Calculated properties

formula & space group & system & functional & remark & result & lab value \\
\hline
Zr3VRu4 & Im-3m & - & AM05 & - & density of states within about 0.4 eV of the Fermi level 0.952 states/eV per atom; spin polarisation near the Fermi level 29.36 %; largest spin moment on one atom 0.629 μB & - \\
BaCa$_3$BiTe$_2$Br & Immm & - & DFT-PBEsol & - & volume 34.0 Å³ per atom & - \\
Fe$_4$Co$_5$ & I4/mmm & with the lattice vectors of Fe$_4$Pd$_5$ & DFT-PBEsol & - & theoretical band gap 0.00 eV & - \\
PbSnTeSe & P2$_1$/m & shear strain of +2.4% between the [100] and [010] directions & PET-OMat-S (machine-learned potential) & - & lowest optical phonon at the zone centre (negative if imaginary) -26.13 cm⁻¹ & - \\
Ag2B2TeS2Se & C2 & +3.6% biaxial strain in the (001) plane & DFT-PBEsol & - & energy relative to the unstrained cell 14.20 meV/atom; mean in-plane stress, positive in tension 3.333 GPa & - \\
Fr$_6$H$_2$BrCl$_3$ & Cm & biaxial ε$_∥$ = +3%, (100) plane & SG4 & - & theoretical band gap 2.70 eV & - \\
In$_2$TaNbO$_8$ & P2 & biaxial ε$_∥$ = +1.5%, (010) plane & DFT-r2SCAN & - & longest distance from Ta to its first shell of neighbours 2.129 Å; strain normal to the (010) plane -1.513 % & - \\
BaCd$_2$Sb & P4mm & - & DFT-r2SCAN & - & volume 33.0 Å³ per atom & - \\
Ge$_2$ZnS$_2$Te & P3m1 & - & DFT-PBEsol & - & volume 21.2 Å³ per atom & - \\
CsRbLi2HfSe4 & P2 & - & DFT-r2SCAN & - & mean electron effective mass 1.07 electron masses & - \\
stannite-type Cu$_2$HgSiTe$_4$ & - & - & DFT-r2SCAN & - & formation energy -0.15 eV per atom & - \\
Na$_2$MnSnSTe$_3$ & Cm & - & PBEsol+SOC & - & theoretical band gap 0.00 eV & - \\
Si$_5$CGe$_4$ & I$\bar{4}$m2 & at 3 GPa & HSE12s & - & volume 18.2 Å³ per atom & - \\
CsMg$_4$Bi$_3$ & P4/mmm & - & DFT-r2SCAN & - & density 5.245 g/cm³; mean distance to the nearest neighbour 3.073 Å; lattice constant a 4.820 Å; lattice constant c 11.68 Å; mean distance from the Bi site to its first shell of neighbours 2.974 Å & - \\
chalcopyrite magnesium silicon arsenide & - & - & PBEsol+D3(BJ)-ATM & - & lowest optical phonon at the zone centre (negative if imaginary) 66.81 cm⁻¹ & - \\
AgAl$_4$ & R$\bar{3}$m & -2% uniaxial deformation along [11$\bar{2}$0] & DFT-HSE06 & - & density of states within about 0.2 eV of the Fermi level 0.250 states/eV per atom; energy relative to the unstrained cell 3.320 meV/atom; uniaxial stress, positive in tension -2.569 GPa & - \\
CN & Pnnm & +0.5% biaxial strain in the (010) plane & DFT-r2SCAN & - & theoretical band gap 4.08 eV & - \\
Pd$_3$Si$_2$ & R$\bar{3}$m & - & DFT-PBEsol & - & bulk modulus 172 GPa & - \\
LaYSc$_2$Sb$_2$ & Imma & - & DFT-PBEsol & - & bulk modulus 72 GPa & - \\
MgZn3Si4O12 & C2 & - & DFT-PBEsol & - & formation energy -2.42 eV per atom & - \\
BN & F-43m & - & HISS & without LO-TO splitting & highest zone-center phonon frequency 1113 cm⁻¹ & highest zone-centre phonon 1055 cm⁻¹ (zinc blende, UV Raman) \\
RbSrSb & P4/nmm & with the lattice vectors of RbSrAs & DD-RSH-CAM & - & theoretical band gap 2.48 eV & - \\
TaCoCu$_4$ & F$\bar{4}$3m & - & DFT (LDA) & - & volume 11.7 Å³ per atom & - \\
AlB2-type scandium diboride & P6/mmm & - & r²SCAN+D3(BJ)-ATM & - & density of states within about 0.4 eV of the Fermi level 0.272 states/eV per atom; Drude plasma energy (mean over directions) 5.617 eV; Drude plasma energy (in the basal plane) 5.746 eV; Drude plasma energy (along c) 5.351 eV; resistivity times mean free path, ρλ (mean over directions) 10.46 10⁻¹⁶ Ω m²; resistivity times mean free path, ρλ (in the basal plane) 9.854 10⁻¹⁶ Ω m² & - \\